DFT results

[SCAN] Sn2AsPCl2 (Pm), sheet, 1 layer: calculated smallest valence-to-conduction band gap at the same k-point = 1.884 eV
[HSE06@PBE] orthorhombic Al5NP4 (Imm2): calculated smallest valence-to-conduction band gap at the same k-point = 1.324 eV
[HSE06] SnS2 (Fd-3m), (001) surface, 7.8 Å film: calculated smallest valence-to-conduction band gap at the same k-point = 1.937 eV; vs lab value: bulk SnS2 (P-3m1): smallest direct gap = 2.88 eV (optical measurement)
[HSE06] rutile TiO2(101) surface (P4_2/mnm), thickness t = 10.0 Å: calculated smallest valence-to-conduction band gap at the same k-point = 3.625 eV; vs lab value: bulk TiO2 (rutile, P42/mnm): smallest direct gap = 3.2 eV